Calculated properties

Mn2FeRh4Pb (Pmmn, #59) | r2SCAN meta-GGA | bulk modulus B0 182 GPa
SrGe2B2O8 (Pnma, #62) | r2SCAN meta-GGA | bulk modulus B0 95 GPa
CeNi3 (Immm, #71) | r2SCAN meta-GGA | bulk modulus B0 120 GPa
RbLaSi2Te2O12 (C2, #5) | r²SCAN+rVV10 | bulk modulus B0 78 GPa
CaY3Si4 (Pmmn) | r2SCAN meta-GGA | bulk modulus B0 81 GPa
samarium stannate (Sm2Sn2O7) (Fd-3m, #227) | r2SCAN meta-GGA | bulk modulus B0 185 GPa [lab value: bulk modulus = 193.8 GPa (powder, ultrasonic resonance)]
RbBe2I5 (P31m) | r²SCAN+rVV10 | bulk modulus B0 14 GPa
Sr2Nb5O9 (P4/mmm) | r2SCAN meta-GGA | bulk modulus B0 198 GPa